Ca2CdAs2 (Cmc21): theory against experiment

Volume
- calculated, PBEsol: 24.59 Å³/atom
- calculated, rev-vdW-DF2: 25.3 Å³/atom
- calculated, SevenNet-l3i5 (machine-learned potential): 25.9 Å³/atom
- calculated, PBE: 25.88 Å³/atom
- calculated, r²SCAN: 25.48 Å³/atom
- calculated, HSE06+D3: 23.76 Å³/atom
- calculated, LDA: 23.66 Å³/atom
- calculated, SevenNet-0 (machine-learned potential): 26.06 Å³/atom
- calculated, r2SCAN+rVV10: 25.05 Å³/atom
- calculated, HSEsol: 24.82 Å³/atom
- calculated, HSE06: 25.68 Å³/atom
- calculated, optB86b-vdW: 24.85 Å³/atom
- expt.: 25.44 Å³/atom (296 K, diffraction)

Band gap
- calculated, GW (G0W0@r2SCAN): 1.86 eV
- calculated, GAM: 0.89 eV
- calculated, HSE06: 1.58 eV
- calculated, optB86b-vdW: 0.94 eV
- calculated, DD-RSH-CAM with spin-orbit coupling: 1.65 eV
- calculated, HSE06, with r2SCAN's spin-orbit correction: 1.43 eV
- calculated, evGW0: 1.88 eV
- calculated, HSEsol: 1.51 eV
- calculated, PBE: 0.86 eV
- calculated, PBEsol: 0.91 eV
- calculated, r²SCAN: 1.35 eV
- calculated, HSE06+D3: 1.49 eV
- calculated, LDA: 0.80 eV
- calculated, an optimally tuned hybrid with spin-orbit coupling: 1.66 eV
- expt.: 1.0 eV (UV/vis absorption)